Calculated properties

Within DFT-r2SCAN, hexagonal CaHSCl (#186) (lattice parameters set to SrHSCl values) is found to have a lowest optical-branch frequency at the BZ center (negative for an imaginary mode) of 17.01 cm-1, a mean clamped-ion dielectric constant of 2.649, an isotropically averaged refractive index n(λ → ∞) of 1.628 and a birefringence (ne − no) of -0.117.
Within DFT-PBEsol, trigonal Ca3Se2Te (#164) (remark: without LO-TO splitting) is found to have a highest optical phonon frequency at Γ of 245 cm-1.
Within DFT (LDA), cubic Li-Hf-Pt-Al compound LiHfPtAl (#216) is found to have a harmonic mean of the directional hole effective masses of 0.814 m₀.
Measurements on BaZr0.5Sn0.5O3 (alloy, Pm-3m) find a band gap of 4.2 eV (UV-vis diffuse reflectance at room temperature). Within DFT (LDA), cubic barium zirconium tin oxide (Ba2ZrSnO6) (#225) is found to have a calculated minimum direct band gap of 4.416 eV.
Within optB86b-vdW, tetragonal magnesium silver indium selenide (Mg2AgInSe4) (#121) ((100) plane strained biaxially by +0.75%) is found to have a calculated minimum direct band gap of 1.104 eV.
Within WC, tetragonal Fe-Be compound FeBe3 (#123) (-1.6% [110] uniaxial strain) (remark: not the ground state) is found to have a magnetization M of 0.00 μB per atom.
Within DFT-HSE06, TiPt4Al3 (I4/mmm) is found to have a DOS within ~0.2 eV of EF of 0.353 states/eV per atom.
PdAuIn2 (P4/mmm) was studied in DFT-PBEsol, where its bulk modulus B0 equals 115 GPa.